Computed values

ε-Hf3N2, (0001) plane strained biaxially by -2% / r2SCAN+rVV10 / DOS near E_F (about ±0.2 eV) 0.269 states/eV per atom
ZrSnSe4 (space group Cmmm) / r2SCAN / atomic volume 27.1 Å³ per atom
half-Heusler IrMnSb (space group F-43m), (111) in-plane biaxial strain of +2.25%, no out-of-plane cell relaxation / PBEsol / mean NN distance 2.628 angstrom / shortest center-to-vertex distance in the Mn coordination polyhedron 2.622 angstrom / d_max from Mn to its first coordination shell 2.660 angstrom
Ba3C (space group P6_3/mcm), (0001) plane strained biaxially by +1% / RPBE / atomic volume 46.3 Å³ per atom
SrSnBr2I2 (space group R3m) / LDA / atomic volume 35.8 Å³ per atom
TiSiO4 (titanium orthosilicate) (space group P-6m2) / MACE-MPA-0 (machine-learned potential) / ΔH_f -3.05 eV atom⁻¹
Nd2NiO4 (space group Fmmm), at 5 GPa / CHGNet 0.3.0 (machine-learned potential) / atomic volume 12.8 Å³ per atom [experimental value: Nd2NiO4 (Cmce) at ambient pressure: volume 13.04 Å³/atom (diffraction)]
YScAl2N4 (space group Pmm2), (100) plane strained biaxially by -1.5% / PBE0 / theoretical lowest direct band-gap energy E_dir 2.825 eV
LiPbBi (space group F-43m) / r2SCAN (remark: without LO-TO splitting) / highest optical phonon frequency at Γ 165 cm^-1
ordered Ge0.125Si0.875 (space group R3m), (0001) plane strained biaxially by -0.8% / PBEsol / electron effective mass 0.26 m0
Au2PbS3 (space group Cc), -0.5% uniaxial strain along [010] / HSE06@PBE / theoretical E_gap 0.87 eV
Ba2LaFe3O9 (space group P-3m1), -1% uniaxial strain along [11-20] / PET-OMat-S (machine-learned potential) / atomic volume 12.6 Å³ per atom
perovskite BaZrS3 (space group Pnma), +1.5% biaxial strain in the (010) plane / PBEsol / unit-cell edge length a 7.188 angstrom / lattice parameter b 9.842 angstrom / lattice constant c 7.054 angstrom / mass per unit volume 4.322 g/cm³ / mean NN distance 2.657 angstrom / shortest center-to-vertex distance in the Ba coordination polyhedron 3.156 angstrom [experimental value: BaZrS3 (Pnma): a = 7.061, b = 9.977, c = 7.014 Å (powder XRD, on the paper's own axes)]
W3TaGeSi7 (space group Cm) / LAK / DOS near E_F (about ±0.4 eV) 0.191 states/eV per atom
h-boron nitride (space group P6_3/mmc), +1.5% axial strain in the [1-100] direction / LDA (remark: doubtful) / hole conductivity effective mass (directional harmonic mean) 1.008 m0
ordered Sn0.5Ge0.5O, two-dimensional (2D) nanosheet, uniaxial strain of +1.2% parallel to the shortest primitive vector / HSEsol / theoretical lowest direct band-gap energy E_dir 4.051 eV
ordered W0.125Mo0.875N (space group P-6m2), +0.5% axial strain in the [0001] direction / PET-OMat-S (machine-learned potential) / atomic volume 10.2 Å³ per atom
ordered Sr0.5Ca0.5ZrO3 (space group P4/mmm) / LDA / theoretical lowest direct band-gap energy E_dir 3.482 eV
Mn3Ga (space group Pm-3n) / PBE (remark: not the ground state) / ΔH_f 0.00 eV atom⁻¹
GaAl2N3 (space group Cmc2_1), (001) plane strained biaxially by -1.6% / PBEsol / lowest Γ-point phonon frequency excluding acoustic modes (imaginary reported as negative) 132.4 cm^-1 / direction-averaged optical dielectric constant 4.911
ordered Na0.5Li0.5Cl (space group P4/mmm), (001) plane strained biaxially by -3% / B3LYP / theoretical E_gap 7.34 eV
cubic potassium niobate, [001]–[110] shear strain: +2.25% / HSE03 / theoretical lowest direct band-gap energy E_dir 3.017 eV
NaSbF6 (sodium hexafluoroantimonate) (space group Fm-3m), +0.8% axial strain in the [110] direction / RPBE (remark: doubtful) / hole conductivity effective mass (directional harmonic mean) 5.278 m0
ordered Sn0.5Ge1.5SiN4 (space group Pm) / HSE06 / theoretical lowest direct band-gap energy E_dir 3.719 eV